- monoclinic CdSiO₃: PET-OMATPES (a learned potential that was trained on r2SCAN), at its own relaxed structure and not DFT's formation energy -2.34 eV/atom [experimental value: formation enthalpy -1189 kJ/mol (monoclinic, 298 K)]
- IrAs₃ (Im3̄, No. 204): HSE06+D3 formation energy -0.58 eV/atom
- CdCl2 (R-3m): BLYP (remark: it relaxed far from the starting structure) formation energy -1.14 eV/atom [experimental value: formation enthalpy -389 kJ/mol (298 K)]
- La2Zr2O7 (Fd-3m): r2SCANh formation energy -3.84 eV/atom [experimental value: formation enthalpy -4102 kJ/mol (powder, 298 K, high-temperature oxide melt drop solution calorimetry)]
- scheelite-type CaMoO4 (I41/a): HSEsol formation energy -2.60 eV/atom [experimental value: formation enthalpy -369.5 kcal/mol (298 K)]
- TaNi₃ (P2₁/m, No. 11): rev-vdW-DF2 formation energy -0.38 eV/atom
- Fe2CoGa (F-43m): MACE-MPA-0 (a learned potential that was trained on PBE), at its own relaxed structure and not DFT's formation energy -0.16 eV/atom
- delta′-LiAl₃ (Pm3̄m, No. 221): vdW-DF2 formation energy -0.15 eV/atom
- LaNi (Cmcm): LDA formation energy -0.29 eV/atom [experimental value: formation enthalpy -49.6 kJ/mol (CrB type)]
- Ag₃PO₄ (P4̄3n, No. 218): vdW-DF-cx formation energy -1.07 eV/atom [experimental value: formation enthalpy -990 kJ/mol, or -1.28 eV/atom (cubic, 298 K)]
- Ba₂YInTe₅ (Cmc2₁, No. 36): PBEsol formation energy -1.31 eV/atom
- Nd₂Te₃ (Pnma, No. 62): LAK formation energy -1.58 eV/atom [experimental value: Nd2Te3 (phase not stated): formation enthalpy -190 kcal/mol, or -1.65 eV/atom (298 K)]
- Lu₅In₃ (P6₃/mcm, No. 193): RPBE formation energy -0.32 eV/atom
- rock-salt HfN (Fm3̄m, No. 225): PBEsol formation energy -1.88 eV/atom [experimental value: formation enthalpy -369 kJ/mol (cubic, 298 K)]
- WB₄ (P6₃/mmc, No. 194): HSE06 formation energy -0.25 eV/atom
- calcite-type VBO₃: r2SCAN+D4 formation energy -2.68 eV/atom
- RbCuZrSe₃ (Cmcm, No. 63): PBE0 formation energy -1.32 eV/atom
- franklinite (ZnFe₂O₄): r2SCAN+D4 formation energy -1.69 eV/atom [experimental value: formation enthalpy -1169.4 kJ/mol]
- CaZnOS (P6₃mc, No. 186): RPBE formation energy -1.77 eV/atom
- rock-salt SrO (Fm3̄m, No. 225): PET-MAD (a learned potential that was trained on r2SCAN), at its own relaxed structure and not DFT's formation energy -3.00 eV/atom [experimental value: formation enthalpy -592 kJ/mol (NaCl type, 298 K)]
- C40 CrSi₂: revPBE+D3 formation energy -0.62 eV/atom [experimental value: formation enthalpy -100.5 kJ/mol (hexagonal, 298 K)]
- α-InCl: vdW-DF2 formation energy -1.22 eV/atom [experimental value: formation enthalpy -44.6 kcal/mol (single crystal, 298 K)]
- hP12-WB₂ (P6₃/mmc, No. 194): r2SCAN+rVV10, corrected for spin-orbit coupling formation energy -0.32 eV/atom
- CoPt₃ (Pm3̄m, No. 221): r2SCAN+D3 formation energy -0.13 eV/atom